Calculated properties

compound & space group & case & functional & result & measured \\
\hline
rhombohedral CsVCl6 & R-3m & - & evGW@r2SCAN & calculated direct band gap 4.340 eV & - \\
trigonal TlGaSSe & P3m1 & +2.25% axial strain along [1-100] at fixed cross-section & HSE06+D3 & calculated direct band gap 0.820 eV; E(ε) − E(0) 2.930 meV atom⁻¹; uniaxial tensile stress (negative in compression) 1.679 GPa & - \\
AlAu3O6 & P-1 & - & HSE & calculated direct band gap 2.628 eV & - \\
AlB3N4 & R3m & - & GGA-PBEsol & calculated direct band gap 3.792 eV & - \\
Cu2InAlSSe3 & P1 & - & HSE & calculated direct band gap 1.688 eV; median optical transition energy E_med 6.230 eV & - \\
orthorhombic C6H6N2O2 & Pna21 & - & HSE06+D3 & calculated direct band gap 3.804 eV & - \\
cubic zirconium oxide & - & - & GGA-PBEsol & calculated direct band gap 3.752 eV & ZrO2 (monoclinic, P21/c): smallest direct gap 5.3 eV (electron energy loss spectroscopy) \\
tetragonal Ba2OTe & P4/nmm & biaxially strained by -3% in the (001) plane & GAM & calculated direct band gap 1.906 eV & unstrained Ba2OTe (P4/nmm): band gap 2.93 eV (single crystal, optical absorption edge) \\